DFT results

- titanium aluminide (space group I4<sub>1</sub>/amd, #141): DFT-r2SCAN near-Fermi-level density of states (DOS, window half-width ≈ 0.2 eV) 0.486 states/eV per atom, Fermi-surface average of v<sub>F</sub> 3.348 10⁵ m/s
- CsCl-type LaHg (space group Pm-3m): rSCAN cell volume per atom 30.0 Å3/atom; vs expt.: volume 28.85 Å³/atom (diffraction)
- Co2 Pd3 Sb2 (space group Ibam, #72): DFT-PBE a-axis lattice constant 6.546 Å, cell parameter along the b axis 11.92 Å, c-axis length 5.662 Å
- Cr3 Li1 O8 (space group Pnnm, #58), +2% strain applied along the [001] axis: DFT-PBEsol (remark: not the ground state) largest single-site spin moment (m<sub>max</sub>) 2.087 Bohr magnetons, strain energy per atom 2.422 meV/atom, uniaxial stress σ (positive in tension) 3.398 GPa
- Bi1 Sb1 Te3, ultrathin sheet, biaxial strain ε<sub>∥</sub> = -3%: PBEsol+D3 (remark: doubtful) valence band maximum below the vacuum level 4.76 eV
- Se4 Sn1 V1, ultrathin sheet, +1% in-plane uniaxial strain perpendicular to the shortest lattice vector: DFT-r2SCAN (remark: doubtful) net magnetization 0.15 μB/atom
- Ge2 Lu1 O6 Ta1 (space group Fm-3m, #225): MACE-MPA-0 (machine-learned potential) lowest zone-center optical phonon frequency (negative if imaginary) -269.2 cm^-1
- SnO2 (space group Fd-3m): DFT-PBEsol a-axis lattice constant 8.840 Å, ρ<sub>calc</sub> 2.898 g/cm3, mean nearest-neighbor separation 1.914 Å; vs expt.: SnO2 (tetragonal, P42/mnm): density 6950 kg/m³ (293 K)
- Ge1 O8 Si2 Sn1 (space group Immm, #71): DFT-PBEsol m<sub>e</sub>* 0.30 m_0
- Ag3 Bi2 Sb1 Te6 (space group P-3m1, #164): SevenNet-l3i5 (machine-learned potential) lowest zone-center optical phonon frequency (negative if imaginary) -31.30 cm^-1
- Sn3GeO8 (space group Immm): DFT-PBE cell volume per atom 11.9 Å3/atom
- scandium tantalate (space group P-4m2, #115): DFT (LDA) lowest zone-center optical phonon frequency (negative if imaginary) -118.9 cm^-1
- Hg2 S1 Te1 (space group P3m1, #156): Stillinger-Weber (force field) bulk elastic modulus 51 GPa
- Mo4 S5 Se3 (space group Cm, #8), -2.4% biaxial strain parallel to (100): GFN1-xTB (tight binding) (remark: doubtful: it relaxed to a cell whose proportions differ from the given one's by over 8%) orientationally averaged effective hole mass (harmonic average) 1.404 m_0, strain energy per atom 12.22 meV/atom, ⟨σ<sub>∥</sub>⟩ (tension positive) -4.529 GPa
- Fe4 S1 Te3 (space group Pmm2, #25), under biaxial strain of +2% in the (100) plane, other dimensions fixed: DFT-r2SCAN near-Fermi-level density of states (DOS, window half-width ≈ 0.2 eV) 0.626 states/eV per atom, spin polarization near the Fermi level 12.98 %, largest single-site spin moment (m<sub>max</sub>) 2.638 Bohr magnetons
- Co3 Ni1 Ti2 (space group Amm2, #38): DFT-PBE near-Fermi-level density of states (DOS, window half-width ≈ 0.2 eV) 1.136 states/eV per atom
- PbSrSn2O6 (space group P4/mmm): DFT-PBE (remark: doubtful) orientationally averaged effective hole mass (harmonic average) 1.387 m_0
- As1 Ga2 In1 Sb2 (space group I-4m2, #119): DFT-r2SCAN (remark: doubtful: it includes the strain energy of another functional's geometry) ΔH<sub>f</sub> -0.25 eV per atom
- GaAl3N4 (space group Pm), +3.6% uniaxial strain along [100], other dimensions held: DFT-PBEsol mean nearest-neighbor separation 1.919 Å, minimum distance from N to its nearest neighbors 1.911 Å, maximum first-shell bond length around nitrogen 1.980 Å
- C1 N1 Zr2 (space group R-3m, #166), -2.25% strain applied along the [11-20] axis: DFT-PBEsol cell volume per atom 12.1 Å3/atom
- β-Y2Si2O7 (space group C2/m), +0.5% uniaxial strain along [001]: DFT-PBE strain energy per atom 0.112 meV/atom, uniaxial stress σ (positive in tension) 0.594 GPa
- cubic CaTiO3 (space group Pm-3m): GW (G0W0@PBE) calculated minimum direct band gap 3.842 eV; vs expt.: CaTiO3 (orthorhombic perovskite, Pnma): smallest direct gap 3.5 eV (Gamma-Gamma, approximate)
- BC8 tin: revTPSS near-Fermi-level density of states (DOS, window half-width ≈ 0.2 eV) 0.256 states/eV per atom
- HZO, ultrathin sheet: PET-MAD-S 1.6 (machine-learned potential) (remark: without LO-TO splitting) highest optical phonon frequency at Γ 655 cm^-1